Computed values

Calculations on Zr2TiRh3 (P4/mmm) with DFT (r2SCAN) yield a bulk modulus of 184 GPa. Calculations on Sn2Ge4Te7 (R-3m) with r2SCAN+rVV10 yield an energy of formation of -0.1 eV per atom. With r2SCAN+rVV10, we obtain for SrNiIn4 (Cmcm) (face: (0 1 0)) a surface energy of the lowest termination of (010) of 0.79 J/m². With r2SCAN+D4, we obtain for sudovikovite (platinum(IV) selenide) a barrier to sliding of 3.18 meV/Å². With r2SCAN+rVV10, we obtain for Hf3C2 (Fddd, orthorhombic) an energy of formation of -1.0 eV per atom. Calculations on cupric molybdate-III with DFT (r2SCAN) yield a net moment of 0.0 μB per atom. Calculations on α-PtO2 (P-3m1) with rev-vdW-DF2 yield a calculated band gap of 1.3 eV. Experiment gives PtO2 (P-3m1) a band gap of 1.3 eV (film, optical). With hybrid DFT (HSE06), we obtain for Ag16Mg8ScGa7F56 (C2/m, monoclinic) a calculated band gap of 3.8 eV. Calculations on the neutral oxygen vacancy in Sr6HoSc(BO3)6 (R-3, rhombohedral) with DFT (r2SCAN) (remark: 4f moments left out) yield a change of the net moment by a vacancy of 0.00 μB. With RPBE, we obtain for IrIn3(100) (P4_2/mnm, tetragonal) a work function of 3.8 eV. Calculations on the (102) surface of La2Au3Ge (Fmmm) with DFT (r2SCAN) yield a surface energy of 0.9 J/m². With DFT (r2SCAN), we obtain for CoHf7Zr8O32 (I-42m, tetragonal) (remark: the magnetic order is undecided) a largest atomic moment of 3.04 μB, a magnetisation of 0.11 T and a lead of parallel spins over the best other order of -1 meV per magnetic atom. Calculations on SrBi2O6 (P-31m, trigonal) with DFT (r2SCAN) (remark: no self-trapped carrier was found) yield an electron self-trapping energy of 0.00 eV and a self-trapping energy of an electron on a metal or metalloid of 0.00 eV. With r2SCAN+rVV10, we obtain for SrTh3As4 (Pmmm) a net moment of 0.0 μB per atom. Calculations on CuPt-ordered GaAlAs2 (R3m, rhombohedral) with hybrid DFT (HSE06) yield a calculated band gap of 1.8 eV. With DFT (r2SCAN), we obtain for Sc5Sb4S(001) (I4/mmm, tetragonal) an adsorption energy of whole NH3 in r2SCAN of -0.95 eV.